First-principles data

CuNiF6 in P21/c / r2SCAN+U / computed Eg^dir 0.48 eV
Li4RaBaTe4 in Cmmm / HSEsol / net magnetic moment μ 0.00 Bohr magnetons per atom
Yb3BiN in Pm-3m / DFT-r2SCAN / volume per atom 22.3 Å³ per atom
dithallium oxide (Tl2O) in P-4m2 / rev-vdW-DF2 / ρ_calc 9.38 g/cm³ [lab value: Tl2O (rhombohedral, R-3m): density = 10.36 g/cm³]
Ti3Nb2C in I4/mmm / DFT-r2SCAN / volume per atom 15.3 Å³ per atom
HoLuS3 in R32 / DFT-HSE06 (remark: 4f levels left out) / computed energy gap 3.30 eV
ScRe4Al8 in I4/mmm / DFT-r2SCAN / formation energy from the elements -0.38 eV per atom
KFe3VO7 in P3 / DFT-r2SCAN / maximum atomic magnetic moment μ_max 3.64 μB / saturation magnetisation μ_0M_s 0.29 T / magnitude of the spin polarisation P at the Fermi energy 100 % / ferromagnetic stabilization energy relative to the lowest competing magnetic order -213.7 meV per magnetic atom
hexagonal FeInO3 in P63/mmc / DFT-PBE / formation energy from the elements -1.40 eV per atom
Y4Rh4Si7 in Imm2 / DFT-r2SCAN / formation energy from the elements -1.02 eV per atom
rubidium thiocyanate (RbSCN) in R3m / DFT-r2SCAN / formation energy from the elements -0.47 eV per atom [lab value: RbSCN (Pbcm): formation enthalpy = -54 kcal/mol, or -0.585 eV/atom (thiocyanate)]
IrBe5 in F-43m / DFT-r2SCAN / ρ_calc 7.55 g/cm³ / formation energy with respect to competing phases -84 meV/atom / cohesive energy per atom 4.79 eV per atom / electronic density of states at the Fermi level N(EF) 0.30 per eV per atom
SrCaSb in I4/mmm / DFT-r2SCAN / ρ_calc 3.99 g/cm³ / formation energy with respect to competing phases -45 meV/atom / cohesive energy per atom 3.26 eV per atom
GdRu2B2 in Fddd / DFT-r2SCAN / shear modulus μ 59 GPa / elastic modulus 160 GPa
Ta4Ir5P5 in I-4 / DFT-HSE06 / computed energy gap 1.59 eV
Pd2IBrCl2 in Pc / DFT-r2SCAN / exfoliation energy per unit area 5.9 meV/Å^2
Ba3Zr2O7 in I4/mmm / DFT-HSE06 / computed energy gap 4.71 eV
LuMnSi in P4/nmm / DFT-r2SCAN / volume per atom 18.0 Å³ per atom [lab value: LuMnSi (Pnma): volume = 17.65 Å³/atom (diffraction)]
KCaBO3 in C2/c / DFT-HSE06 / computed Eg^dir 5.24 eV
dithorium trisulfide (Th2S3) in Pnma / DFT-r2SCAN / formation energy from the elements -2.23 eV per atom [lab value: formation enthalpy = -1083.7 kJ/mol (298 K)]
MnVO3 in Cc / r2SCAN+rVV10 / net magnetic moment μ 1.20 Bohr magnetons per atom
Cs3VSe4 in P21/m / DFT-PBE / net magnetic moment μ 0.00 Bohr magnetons per atom
elemental iodine (I) in I41/amd / DFT-PBE / net magnetic moment μ 0.00 Bohr magnetons per atom
UB in Amm2 / DFT-r2SCAN / maximum atomic magnetic moment μ_max 0.95 μB / saturation magnetisation μ_0M_s 0.10 T / magnitude of the spin polarisation P at the Fermi energy 19 % / ferromagnetic stabilization energy relative to the lowest competing magnetic order 7 meV per magnetic atom